DFT results

crystal  space group  system  method  remark  result  measured
Ca7Mn8Si17O48  P1  (001) face  r²SCAN+U  perhaps lowered by a distortion  γ_surf 0.85 J m⁻²  -
CsPdRh2Te6  P-31m  -  r2SCAN meta-GGA  -  shear modulus of elasticity 14 GPa; Young's modulus 37 GPa  -
NaW3C2N2  P63/mmc  -  the RPA on formation and cohesion (on r²SCAN's orbitals)  -  RPA-calculated E_form -0.31 eV atom⁻¹; cohesive energy in the random-phase approximation 6.57 eV atom⁻¹  -
Ti3N4 (titanium(IV) nitride)  Cmmm  (021) face  r2SCAN meta-GGA  -  vacuum work function 6.33 eV  -
Cs2AuH2  I4/mmm  (105) face  r²SCAN+rVV10  -  vacuum work function 1.97 eV  -
Se16O31  C2  -  r²SCAN+rVV10  -  heat of formation -0.73 eV atom⁻¹  -
MgSnO3  P21/c  -  r2SCAN meta-GGA  -  incompressibility 167 GPa  -
W3Si8N14  P-6m2  -  HSE06 hybrid DFT  -  computed Eg^dir 2.00 eV; computed band gap with SOC 1.40 eV  -
Ca5Y4Ge10  Pm  -  r2SCAN meta-GGA  -  incompressibility 62 GPa  -
Bi4Ge5O14(BO3)F  P1  -  r²SCANh  -  computed energy band gap 4.69 eV  -
orthorhombic lanthanum gallate  -  -  HSE06 hybrid DFT  -  computed energy band gap 5.45 eV  band gap = 4.4 eV
Ta5Au6C4  P-3m1  -  r2SCAN meta-GGA  -  mass density 16.35 g cm⁻³; energy above the convex hull of competing phases 22 meV/atom; E_coh per atom 6.46 eV atom⁻¹; D(EF) 0.36 per eV per atom  -
PrPd3Be2  C2/m  -  r2SCAN meta-GGA  -  mean atomic volume 15.9 Å³/atom  -
BaScIr  P4/nmm  -  r2SCAN meta-GGA  -  incompressibility 21 GPa  -
NiPdSb2  P-3m1  (10-10) face, spin-restricted  r²SCAN+rVV10  -  vacuum work function 4.74 eV  -
SrSn3Nb8O24  C2  -  r2SCAN meta-GGA  -  mean atomic volume 13.0 Å³/atom  -
LaInO3  R-3  (02-21) surface  r2SCAN meta-GGA  -  γ_surf 0.76 J m⁻²  -
Mg3Hf4ZrN8  P-4m2  -  revTPSS  -  mass density 9.11 g cm⁻³; D(EF) 0.14 per eV per atom  -
KPt2AgAu2  Cmmm  (010) face, slab: large  the study of adsorption in BEEF-vdW (on RPBE's structures)  -  BEEF-vdW ensemble standard deviation of the OH adsorption energy 0.17 eV  -
Ti10Hg7N6  P63/mmc  -  r2SCAN meta-GGA  -  incompressibility 146 GPa  -
GdSc22AlTe12S24  Pmm2  -  HSE06 hybrid DFT  -  computed energy band gap 1.39 eV  -
BaSc3Ru2Ge  P4/nmm  -  r2SCAN meta-GGA  -  incompressibility 60 GPa  -
LiSb3O8  P21/c  -  HSE06 hybrid DFT  -  computed energy band gap 3.15 eV  -
NiMoN2  P63/mmc  -  r2SCAN meta-GGA  -  maximum local magnetic moment 1.38 Bohr magnetons; μ0M 0.00 T; absolute value of the spin polarization at EF 0.00 %; FM stabilisation energy against the most favourable competing order -112 meV per magnetic atom  -